H2O (space group C2221) / DFT (LDA) / mean atomic volume: 7.9 Å³ per atom [observed: volume 8.13 Å³/atom (diffraction)]
SnHgCl$_{4}$, freestanding sheet / DFT-PBE / mean nearest-neighbor separation: 2.758 Å / thickness between the outermost atoms: 3.004 Å / a-axis lattice constant: 4.111 Å / lattice constant b: 7.209 Å / average nearest-neighbor distance at the 6-coordinate Hg site: 2.742 Å
In$_{6}$SiS (space group P$\bar{6}$m2) / DFT-PBE / ρ$_{calc}$: 5.042 g cm⁻³ / mean nearest-neighbor separation: 2.719 Å / a-axis lattice constant: 4.842 Å / c: 12.15 Å / average nearest-neighbor distance at the 2-coordinate Si site: 2.710 Å
WGa$_{3}$In$_{3}$O$_{12}$ (space group R3), +2% biaxial strain in the (0001) plane, other dimensions held / DFT (LDA) / calculated E$_{g}$ (direct): 1.712 eV